{"compound": "intermetallic Sc6Co3In2Ga", "space_group": "Cmmm", "method": "DFT (PBEsol)", "Sc2CoIn–Sc2CoGa mixing energy (P4/mmm endmembers as reference) [meV/atom]": 13.93, "Poisson's ratio (Hill)": 0.292, "longitudinal sound velocity vl (polycrystalline) [km/s]": 5.160, "transverse sound velocity vt of the polycrystalline aggregate [km/s]": 2.798, "Debye temperature from elastic constants [K]": 357.1}
{"compound": "Cu2CdGeSSe3", "space_group": "Cm", "system": "at 2 GPa", "method": "HSE06 hybrid DFT", "calculated Eg (direct) [eV]": 1.164}
{"compound": "strontium manganese oxide Sr2MnO3", "space_group": "Immm", "system": "-1% uniaxial strain along [010]", "method": "rigid-ion Morse (force field)", "remark": "doubtful: it relaxed to a cell whose proportions differ from the given one's by over 8%", "wavenumber of the lowest-lying optical phonon at the Brillouin zone centre (negative if imaginary) [1/cm]": -82.90}
{"compound": "indium oxide In2O3", "space_group": "Pbcn", "system": "+1.5% uniaxial strain along [010]", "method": "DFT (PBEsol)", "total energy per atom referenced to zero strain [meV/atom]": 1.725, "σ (uniaxial, tension positive) [GPa]": 3.009}
{"compound": "lanthanum aluminum tantalum oxide LaAlTa2O8", "space_group": "Cmmm", "method": "r2SCAN meta-GGA", "harmonic mean of the directional hole effective masses [mₑ]": 2.780}
{"compound": "HgAl4As4Se", "space_group": "R3m", "method": "PET-OMAD-S+D3(BJ) (machine-learned potential)", "Voigt–Reuss–Hill shear modulus [GPa]": 31.19, "polycrystalline Young's modulus (Hill) [GPa]": 81.34, "C11 [GPa]": 115.2, "C12 [GPa]": 47.00, "C13 [GPa]": 41.11, "C33 [GPa]": 133.8}
{"compound": "BeCdGe2As4", "space_group": "I-4", "system": "+2% uniaxial strain along [001]", "method": "HSE06 hybrid DFT", "calculated Eg (direct) [eV]": 0.991, "total energy per atom referenced to zero strain [meV/atom]": 2.281, "σ (uniaxial, tension positive) [GPa]": 1.657}
{"compound": "wurtz-kesterite Cu2ZnSiS4", "system": "-1.5% biaxial strain in the (001) plane", "method": "r2SCAN meta-GGA", "volume per atom [Å3/atom]": 17.6, "measured": "unstrained Cu2ZnSiS4 (Pmn21): volume = 18.26 Å³/atom (296 K, diffraction)"}